ThFe3Al2 (Cmmm) by r2SCAN, from the Fermi surface → mean plasma frequency 4.14 eV
ScSbSe3 (#62) by DD-RSH-CAM with spin-orbit coupling → calculated excess of the least direct gap over the band gap by DD-RSH-CAM 0.07 eV
CeMg2Rh (Cmcm) by r²SCAN → volume 22.3 Å³ per atom
Ti6ON5 (#12), (131) surface by r2SCAN+rVV10 → surface energy 1.76 J/m²
Al2ScB6 (#55) by r²SCAN → bulk modulus 195 GPa
BiScCa (#129) by r2SCAN+rVV10 → net moment 0.00 μB per atom
Zn2MgO3 (#36) by G0W0 with spin-orbit coupling → calculated band gap 4.12 eV [measured: Zn2MgO3 (alloy, P63mc): band gap = 3.99 eV (film, optical transmission)]
Bi2Fe4O9 (Pbam) by r²SCAN → volume 13.6 Å³ per atom [measured: volume = 13.43 Å³/atom (diffraction)]
Sn7Pd5 (#5) by r²SCAN → density 8.83 g/cm³, energy above competing phases 43 meV/atom, cohesive energy 3.99 eV/atom, states at Fermi level 0.33 per eV per atom
TcZr7O16 (#1) by HSE → calculated band gap 3.54 eV
scheelite-type ZnCaF4, (213) surface by r²SCAN → surface energy 0.65 J/m²
Be8CrSi7As12P4 (#1) by r²SCAN → largest atomic moment 2.47 μB, magnetisation 0.00 T, lead of parallel spins over the best other order -19 meV per magnetic atom
CdZn3Se4 (P-43m), neutral Cd vacancy by r2SCAN+rVV10 → change of the net moment by a vacancy 0.00 μB
Ca7Ge3N2 (#139) by r²SCAN → density 3.11 g/cm³, energy above competing phases 110 meV/atom, cohesive energy 3.74 eV/atom, states at Fermi level 0.40 per eV per atom
ScGaB2O6 (#148), neutral O monovacancy, oxygen chemical potential at its upper limit by r²SCAN → defect formation energy 6.45 eV
1T-zirconium(IV) telluride by r²SCAN → bulk modulus 20 GPa
MgCd2Se3 (Imm2) by evGW0 from r2SCAN → least direct gap by evGW0 2.73 eV
SnPO4F (#15) by r²SCAN → net moment 0.00 μB per atom
BiYO3 (#161) by HSE → calculated least direct gap 4.70 eV, calculated band gap with spin-orbit coupling 4.14 eV, density 7.03 g/cm³, energy above competing phases 64 meV/atom [measured: BiYO3 (defective fluorite-type cubic, Fm-3m): smallest direct gap = 3.6 eV (film, spectroscopic ellipsometry and optical transmission)]
diindium selenide (#164) by r2SCAN+rVV10 → shear modulus 18 GPa, Young's modulus 46 GPa
Bi2Si2O7 (C2/m), (110) surface by r²SCAN → surface energy 0.63 J/m²
V2TiO7 (#205) by r²SCAN → density 2.77 g/cm³, energy above competing phases -20 meV/atom, cohesive energy 6.14 eV/atom
LiSi2N3 (Cmc21) by derived from HSE06, and from the study of doping limits (r2SCAN+rVV10, against HSE06's band edges) → span between the two doping limits 4.02 eV
Zr3Li4S8 (#166), neutral S monovacancy by r²SCAN → change of the net moment by a vacancy 0.95 μB
Li2Rb2SiO4 (#2) by HSE → calculated band gap 5.73 eV
La2InO2 (I4/mmm), (105) surface by GGA-PBEsol → work function 2.71 eV
BaPd2PbAs (I4/mmm), (114) surface by r²SCAN → surface energy 0.63 J/m²
wurtzite indium monophosphide (#186) by HSE → calculated least direct gap 1.42 eV, calculated band gap with spin-orbit coupling 1.38 eV [measured: InP (P63mc): band gap = 1.42 eV (nanostructure, 300 K, photoluminescence)]
NbRuO4 (#109) by r²SCAN → net moment 0.17 μB per atom
Pd5Te2 (C2/m), (20-1) surface by r²SCAN → work function 4.75 eV
K3BiAs6Se12 (P-3) by HSE → calculated least direct gap 2.14 eV, calculated band gap with spin-orbit coupling 1.88 eV
TlGd3O (#221) by r2SCAN+rVV10 → energy of formation -1.51 eV per atom